Calculations on CsSrBi (P4/nmm) (at 2 GPa) with mBJ yield a strong-absorption edge at α = 10 × 10⁴ cm⁻¹ of 2.428 eV, a reflectance (589 nm) of 26.81 %, a n(589 nm) of 3.147, a k (589 nm) of 0.034, a n(193 nm) of 0.902 and a k (193 nm) of 1.171.
With TM, we obtain for Pt12In2AlGa (I4/mmm) a DOS within ~0.4 eV of EF of 0.622 states/eV per atom.
Calculations on Ga2In2B2AsSb5 (No. 25) (external pressure of 4.5 GPa) with SCAN yield a DOS within ~0.4 eV of EF of 0.050 states/eV per atom.
Experiment gives unstrained Ge3N4 (Fd-3m) a refractive index of 2.4 (Brillouin scattering combined with laser ultrasonics). With hybrid DFT (HSE06), we obtain for gamma-Ge3N4 (No. 227) (-2.4% biaxial strain parallel to (110)) a strong-absorption edge at α = 10 × 10⁴ cm⁻¹ of 5.619 eV, a reflectance (589 nm) of 15.90 %, a n(589 nm) of 2.326, a k (589 nm) of 0.000, a n(193 nm) of 2.953 and a k (193 nm) of 0.378.
Calculations on TaNb2WSe8 (No. 44) with DFT-LDA (remark: doubtful: it includes the strain energy of another functional's geometry) yield a formation enthalpy of -0.77 eV atom⁻¹.
Calculations on 3R-LaCuO2 (+3% biaxial strain parallel to (11-20)) with DFT-LDA yield a theoretical direct band gap of 2.543 eV.
Calculations on Sc2Rh4Cu2B (No. 139) with hybrid DFT (HSE06) (remark: doubtful: it includes the strain energy of another functional's geometry) yield a formation enthalpy of -0.86 eV atom⁻¹.
Calculations on V6MnCo (Amm2) with SOGGA yield a DOS within ~0.4 eV of EF of 0.940 states/eV per atom.
With DFT (r2SCAN), we obtain for InAl3PAs3 (No. 25) (under uniaxial strain of -2.4% in the [001] direction, other dimensions fixed) a total energy per atom referenced to zero strain of 4.769 meV per atom and an applied uniaxial stress (σ > 0 for tension) of -2.706 GPa.
With DFT (r2SCAN), we obtain for Sc5Bi4Te (No. 71) a DOS within ~0.2 eV of EF of 0.296 states/eV per atom.
Calculations on MgMn6Se5Te2 (No. 160) with PET-OMat-S (machine-learned potential) yield a volume of 27.9 A^3/atom.
With r2SCAN+D3(BJ), we obtain for SbSe2 (No. 12) (+2% biaxial strain parallel to (001)) a volume of 27.9 A^3/atom.
Calculations on Ti2GeAs3 (P-4m2) with PET-MAD-S 1.6 (machine-learned potential) yield a Hill-averaged shear modulus GH of 61.64 GPa, an isotropic Young's modulus in the Voigt–Reuss–Hill (VRH) scheme of 154.3 GPa, an elastic stiffness constant C11 of 171.9 GPa, an elastic stiffness constant C12 of 86.24 GPa, an elastic stiffness constant C13 of 52.45 GPa and an elastic stiffness constant C33 of 204.5 GPa.
With evGW@r2SCAN, we obtain for Cu2GeS2Te (No. 44) a theoretical band-gap energy of 0.69 eV.
When unstrained MnAu (distorted CsCl type, P4/mmm) is measured, the ordered moment is 3.5 μB (for Mn). With r2SCAN+rVV10, we obtain for MnAu (P4/mmm) (on the lattice of MnPd) a DOS within ~0.4 eV of EF of 0.470 states/eV per atom, a maximum local spin moment of 4.076 Bohr magnetons and an orbital moment of the most magnetic element of -0.002 Bohr magnetons.
With hybrid DFT (HSE06), we obtain for Sc2VAsO8 (No. 82) (uniaxially strained by +2% along [001]) a theoretical direct band gap of 4.390 eV, a total energy per atom referenced to zero strain of 1.990 meV per atom and an applied uniaxial stress (σ > 0 for tension) of 3.265 GPa.
With MACE-MPA-0 (machine-learned potential), we obtain for W2CoPt2Ni (No. 99) (remark: without LO-TO splitting) a maximum zone-center phonon frequency (no LO-TO splitting) of 227 1/cm.
With optB88-vdW, we obtain for COTe (No. 160) (remark: doubtful: the differences between the cells may be largely numerical noise or rounding) a lowest ω_opt(Γ) (< 0 if imaginary) of 78.10 1/cm.
Calculations on BaCu2Se2 (Pnma) (+3% biaxial strain in the (001) plane, other dimensions held) with M06-HF yield a strong-absorption edge at α = 10 × 10⁴ cm⁻¹ of 7.399 eV, a reflectance (589 nm) of 12.62 %, a n(589 nm) of 2.102, a k (589 nm) of 0.000, a n(193 nm) of 2.492 and a k (193 nm) of 0.000.
With B3PW91, we obtain for CuNiSbS3 (No. 19) a theoretical band-gap energy of 1.75 eV.
Calculations on CoNb2O6 (C2/m) with DFT-LDA yield a maximum local spin moment of 2.550 Bohr magnetons.
Calculations on Yb4SiSe3 (P2/c) with hybrid DFT (HSE06) yield a theoretical band-gap energy of 0.00 eV.
As measured, BaTiSe3 (P31c) has a band gap of 0.2 eV (lowest absorption edge in polarised infrared transmission). With GW (G0W0 from PBE), we obtain for BaTiSe3 (No. 156) a theoretical direct band gap of 1.409 eV.
Calculations on Y2GaInN4 (No. 65) with PET-OMAD-S (machine-learned potential) yield a volume of 13.2 A^3/atom.
With DFT (PBEsol), we obtain for LaY2O4 (Cmcm) (+0.75% biaxial strain in the (001) plane) a volume of 14.6 A^3/atom.
With rev-vdW-DF2, we obtain for ScHSSe (Cmc21) a harmonic mean of the directional hole effective masses of 0.481 m₀ and a median ħω of optical transitions of 4.439 eV.
Experimentally, SrMnSb2 (orthorhombic Pnma) has an ordered moment of 3.8 μB (for Mn, neutron diffraction). With DFT-LDA, we obtain for SrMnSb2 (No. 129) a maximum local spin moment of 3.546 Bohr magnetons.
Calculations on CsBi2 (No. 227) with MACE-MPA-0 (machine-learned potential) yield a bulk modulus B0 of 32 GPa.
Calculations on NaBSe2 (No. 122) with DFT (PBEsol) yield a bulk modulus B0 of 51 GPa.
With DFT (PBEsol), we obtain for B2 AgCd (+0.75% biaxial strain parallel to (001)) a DOS within ~0.2 eV of EF of 0.254 states/eV per atom, an average vF of 15.13 10⁵ m/s, a total energy per atom referenced to zero strain of 0.697 meV per atom and an average in-plane stress (σxx + σyy)/2 (tensile > 0) of 0.601 GPa.
Calculations on CoAg3Au3In5 (No. 156) with N12 yield a formation enthalpy of 0.11 eV atom⁻¹.
Calculations on Ta3Ti2W3 (No. 71) (uniaxially strained by -0.8% along [001]) with PET-MAD-S 1.6 (machine-learned potential) yield a volume of 16.9 A^3/atom.